DFT results

Compound	Symmetry	Case	Functional	Remark	Result	measured
GeBi₂Te₄	-	free-standing 2D crystal, +1% uniaxial strain in its plane, at right angles to a shortest lattice vector	revPBE	-	computed smallest direct gap 0.558 eV	-
MoN	P6₃/mmc, #194	-1% biaxial strain in the (0001) plane	MACE-MPA-0 (machine-learned potential)	-	volume 9.8 Å³/atom	unstrained MoN (P63mc): volume = 10.01 Å³/atom (diffraction)
Mg₂VAlO₅	Cc, #9	-	PBE+U	-	lattice constant a 14.51 Å; lattice constant b 5.496 Å; lattice constant c 5.233 Å; β of the conventional cell 110.4 °	-
Co₃Pt₂Mn₂	I4/mmm, #139	-	GGA-PBE	-	density 13.06 g/cm³; mean distance to the nearest neighbour 2.495 Å; lattice constant a 2.628 Å; lattice constant c 24.92 Å; mean distance from the Mn site to its 12 nearest neighbours 2.570 Å	-
FeCo₃	Cmmm, #65	+1.5% uniaxial strain along [001]	EAM (force field)	-	volume 11.2 Å³/atom	-
MoO3	-	sheet	GGA-PBE	-	ionization energy 8.49 eV	-
YScGaN₃	I4mm, #107	-	r2SCAN+rVV10	-	volume 12.2 Å³/atom	-
NiCo₃	Pm3̄m, #221	-	MEAM (force field)	-	volume 11.0 Å³/atom	-
Cs₂ScAgCl₆	P4/mmm, #123	P4/mmm order with 67% unlike pairs	r²SCAN	doubtful: it includes the strain energy of another functional's geometry	energy relative to the Fm-3m order 20.63 meV/atom	-
B5N2As3	Imm2	at 12 GPa	GGA-PBE	-	lattice constant a 3.022 Å; lattice constant b 15.02 Å; lattice constant c 4.304 Å; density 5.218 g/cm³; mean distance to the nearest neighbour 1.726 Å; shortest distance from B to its first shell of neighbours 1.555 Å	-
delta-YH₂	Fm3̄m, #225	-	DFT-LDA	-	density of states within about 0.2 eV of the Fermi level 0.227 states/eV per atom; mean Fermi velocity 6.275 10⁵ m/s; shear modulus (Hill average) 53.71 GPa; Young's modulus (Hill average) 134.9 GPa; elastic constant C11 137.7 GPa; elastic constant C12 69.28 GPa	shear modulus = 56.6 GPa (polycrystal, resonant ultrasound spectroscopy), Young's modulus = 139 GPa (polycrystal, resonant ultrasound spectroscopy)
CuAl	P4/mmm, #123	-	PET-OMat-S (machine-learned potential)	doubtful: it relaxed to a cell whose proportions differ from the given one's by over 8%	shear modulus (Hill average) 38.38 GPa; Young's modulus (Hill average) 103.3 GPa; elastic constant C11 163.3 GPa; elastic constant C12 99.25 GPa; elastic constant C13 94.38 GPa; elastic constant C33 119.6 GPa	CuAl (C2/m): Young's modulus = 155 GPa
kalsilite (KAlSiO₄)	P6₃, #173	-3% biaxial strain in the (11-20) plane	GGA-PBEsol	-	mean electron effective mass 0.49 m_e	-
SnSe	-	sheet, on the lattice of GeSe	MS2	-	ionization energy 4.25 eV	-
CsCu₂I₃	Cmcm, #63	-	GGA-PBEsol	without LO-TO splitting	highest zone-center phonon frequency 158 cm-1	-
CSi3O8	C2	-	GGA-PBEsol	-	volume 11.8 Å³/atom	-